First-principles data

Formula, Space group, System, Theory, Remark, Result, experimental value
CoNiSi₄, #166, +1.5% uniaxial strain along [0001], PET-OMat-S (machine-learned potential), -, average volume per atom 13.0 Å^3/atom, -
ordered In₀.₄Al₀.₆As, #160, -, DFT-PBE, -, calculated minimum direct band gap 0.336 eV, -
LiPb2O6I, Fm-3m, -, HSE06@PBE, -, calculated E_gap 3.96 eV, -
SiGe5N8, Pm, +1.2% biaxial strain in the (001) plane, DFT (LDA), -, electron effective mass m* 0.29 m_0, -
Ni₃Ag₃Sn₂, #160, -, DFT (LDA), -, N(E) within ~0.2 eV of EF 0.490 states/eV per atom, -
CoNi3Si8, Pm-3m, +0.75% biaxial strain in the (001) plane, MACE-MPA-0 (machine-learned potential), -, strain-induced change in total energy 0.879 meV atom⁻¹; average in-plane stress (tensile positive) 1.410 GPa, -
Ti₅Co₁₁, #99, -, MEAM (force field), -, modulus of rigidity (Hill average) 68.18 GPa; E_VRH 181.9 GPa; c11 247.6 GPa; c12 144.3 GPa; c13 161.8 GPa; c33 213.5 GPa, -
Hf₂ZrTi₂N₅, #44, -1.6% biaxial strain in the (100) plane, DFT (LDA), -, N(E) within ~0.2 eV of EF 0.351 states/eV per atom; strain-induced change in total energy 10.56 meV atom⁻¹; average in-plane stress (tensile positive) -10.38 GPa, -
Bi2O3, P-3m1, at 3 GPa, PET-OMat-S+D3(BJ) (machine-learned potential), -, average volume per atom 15.0 Å^3/atom, Bi2O3 (P-421c) at ambient pressure: volume = 16.91 Å³/atom (diffraction)
Li2InPb, Fm-3m, -, DFT (LDA), doubtful, mean carrier speed at the Fermi energy 12.05 10⁵ m/s, -
W3MoO12, Amm2, -2% uniaxial strain along [100], DFT-PBEsol, -, a 5.215 Å; b-axis lattice constant 10.75 Å; c-axis length 7.910 Å; ρ 6.287 g/cm³; average nearest-neighbour interatomic distance 1.821 Å; shortest O nearest-neighbour distance 1.730 Å, -
YAl2, Fd-3m, -, WC, -, N(E) within ~0.2 eV of EF 0.597 states/eV per atom, -
AlNbTe₄, #23, +4.5% shear strain between [010] and [001], rev-vdW-DF2, -, calculated E_gap 0.43 eV, -
Li8ZrO6, R-3, +3.6% shear strain between [11-20] and [1-100], rigid-ion Morse (force field), -, strain-induced change in total energy 1.579 meV atom⁻¹; shear stress σs 1.527 GPa, -
AgCu₂Au, #156, -1.2% biaxial strain in the (10-10) plane, DFT-r2SCAN, -, N(E) within ~0.2 eV of EF 0.276 states/eV per atom; mean carrier speed at the Fermi energy 11.82 10⁵ m/s, -
rock-salt InN, #225, -, AM05, -, "longitudinal wave speed cL in a polycrystal 6.029 km s⁻¹; speed of sound (shear waves, polycrystal) 3.497 km s⁻¹; Debye temperature (elastic) 493.8 K", "InN (wurtzite, P63mc): Debye temperature = 660 K (calorimetric, calorimetry)"